Calculated properties

We ran DFT-LDA on ZrGeO4 (I41md, tetragonal) and found that its volume is 10.9 A^3/atom. Experimentally, ZrGeO4 (I41/a) has a volume of 10.41 Å³/atom (diffraction).
When CuBaSi (P-6m2, hexagonal) is calculated with DFT (PBEsol), the formation energy is -0.29 eV per atom.
When Zr2N2Se (P63/mmc, hexagonal) (-1% (0001) biaxial strain) is calculated with HISS, the lowest optical-branch frequency at the BZ center (negative for an imaginary mode) is 74.48 cm^-1.
We ran SevenNet-l3i5 (machine-learned potential) on FeW3 (Fm-3m, cubic) (remark: not the ground state; without LO-TO splitting) and found that its highest Γ-point phonon frequency is 157 cm^-1.
When HgIn4As4Se (R3m) is calculated with PET-OMat-S (machine-learned potential) (remark: without LO-TO splitting), the highest Γ-point phonon frequency is 208 cm^-1.
We ran HSE06 hybrid DFT on Ti4W2C5Si (P3m1, trigonal) (fixed W2Mo4C5Si cell) and found that its DOS near E_F (about ±0.4 eV) is 0.363 states/eV per atom.
We ran r2SCAN meta-GGA on Cd3PBrI2 (Pm, monoclinic) (+0.75% uniaxial strain parallel to [010]) and found that its a-axis lattice constant is 7.210 Å, its unit-cell edge length b is 4.469 Å, its lattice parameter c is 7.735 Å, its density is 4.678 g/cm^3, its mean nearest-neighbour distance is 2.641 Å and its d_min(Br–first shell) is 2.805 Å.
When TiSn4S4Se6 (P3m1, trigonal) (+1.5% (0001) biaxial strain) is calculated with HISS, the theoretical bandgap energy is 1.37 eV.